Computed values

| crystal | space group | case | theory | result | experimental value |
|---|---|---|---|---|---|
| HfPbTl2S4 | No. 15 | neutral native hafnium interstitial, simulation box of 32 atoms | mTASK | calculated largest Eg near the Fermi energy 1.121 eV; calculated energy of the lowest unoccupied state relative to the highest occupied state 0.156 eV | - |
| CN | No. 58 | chlorine atom occupying a nitrogen lattice site, 1 out of 16 | GW (G0W0@PBEsol) | calculated largest Eg near the Fermi energy 1.467 eV; calculated energy of the lowest unoccupied state relative to the highest occupied state 1.467 eV | - |
| α-Cu3V2O8 | P-1 | - | GW (G0W0@r²SCAN) | calculated largest Eg near the Fermi energy 2.522 eV; calculated energy of the lowest unoccupied state relative to the highest occupied state 2.522 eV | band gap = 2.18 eV (powder, diffuse reflectance) |
| Al5As3Se3 | No. 6 | neutral selenium vacancy (2-fold site), simulation box of 33 atoms | r²SCAN+rVV10 | calculated largest Eg near the Fermi energy 1.606 eV; calculated energy of the lowest unoccupied state relative to the highest occupied state 1.606 eV | - |
| Al2Ga6P3As5 | No. 6 | neutral arsenic vacancy (site 2 of 5), simulation box of 32 atoms | HSE06 hybrid DFT | calculated largest Eg near the Fermi energy 0.700 eV; calculated energy of the lowest unoccupied state relative to the highest occupied state 0.000 eV | - |
| Ca3BSbO3 | P63/mmc | P substituting for O, 1 in 18 | HSE06 hybrid DFT | calculated largest Eg near the Fermi energy 2.060 eV; calculated energy of the lowest unoccupied state relative to the highest occupied state 0.350 eV; net spin magnetic moment per cell 1 μB; largest single-site spin moment (m_max) 0.166 μB | - |
| UBa2Na2O2S4 | No. 2 | neutral barium vacancy, simulation box of 44 atoms | HSE06 hybrid DFT | calculated largest Eg near the Fermi energy 2.451 eV; calculated energy of the lowest unoccupied state relative to the highest occupied state 2.451 eV | - |
| Cd4HgTe5 | I-4m2 | neutral Cd vacancy (site 2 of 2), 30-atom cell | HSE06 hybrid DFT | calculated largest Eg near the Fermi energy 1.146 eV; calculated energy of the lowest unoccupied state relative to the highest occupied state 0.000 eV | undoped Cd4HgTe5 (alloy, F-43m): band gap = 1.05 eV (300 K, optical transmission) |
| Hf4ZrS6Se4 | P3m1 | neutral Se-on-S antisite (site 1 of 6), 45-atom cell | HSE06+D3(BJ) | calculated largest Eg near the Fermi energy 1.259 eV; calculated energy of the lowest unoccupied state relative to the highest occupied state 1.259 eV | - |
| WYN3 | No. 26 | neutral native nitrogen interstitial, simulation box of 30 atoms | HSE06 hybrid DFT | calculated largest Eg near the Fermi energy 1.709 eV; calculated energy of the lowest unoccupied state relative to the highest occupied state 1.709 eV; net spin magnetic moment per cell 1 μB; largest single-site spin moment (m_max) 0.258 μB | - |
| SrB2PtO6 | R-3 | Ge substituting for B, 1 in 8 | HSE06 hybrid DFT | calculated largest Eg near the Fermi energy 1.914 eV; calculated energy of the lowest unoccupied state relative to the highest occupied state 1.473 eV; net spin magnetic moment per cell 1 μB; largest single-site spin moment (m_max) 0.643 μB | - |
| strontium orthostannate | No. 138 | - | EV93 | calculated largest Eg near the Fermi energy 3.431 eV; calculated energy of the lowest unoccupied state relative to the highest occupied state 3.431 eV | Sr2SnO4 (Cmce): optical gap = 4.6 eV (roughly, at an unstated temperature, by optical absorption) |
| Cu2CsCl2I | No. 11 | neutral native chlorine interstitial, simulation box of 24 atoms | PBE0 | calculated largest Eg near the Fermi energy 2.616 eV; calculated energy of the lowest unoccupied state relative to the highest occupied state 1.018 eV; net spin magnetic moment per cell 1 μB; largest single-site spin moment (m_max) 0.345 μB | - |
| thortveitite-type lutetium pyrosilicate | - | beryllium atom occupying a silicon lattice site, 1 out of 6 | r²SCAN0 | calculated largest Eg near the Fermi energy 3.467 eV; calculated energy of the lowest unoccupied state relative to the highest occupied state 3.253 eV; net spin magnetic moment per cell 2 μB; largest single-site spin moment (m_max) 0.739 μB | undoped Lu2Si2O7 (C2/m): optical gap = 7.15 eV (10 K, exciton peak in synchrotron VUV luminescence excitation) |
| ordered In0.625Ga0.375P | No. 1 | lead atom occupying an indium lattice site (site 1 of 5), 1 out of 10 | HSE06 hybrid DFT | calculated largest Eg near the Fermi energy 1.029 eV; calculated energy of the lowest unoccupied state relative to the highest occupied state 0.000 eV | - |
| NaBH3 | No. 2 | - | HSE06 hybrid DFT | calculated largest Eg near the Fermi energy 5.866 eV; calculated energy of the lowest unoccupied state relative to the highest occupied state 5.866 eV | - |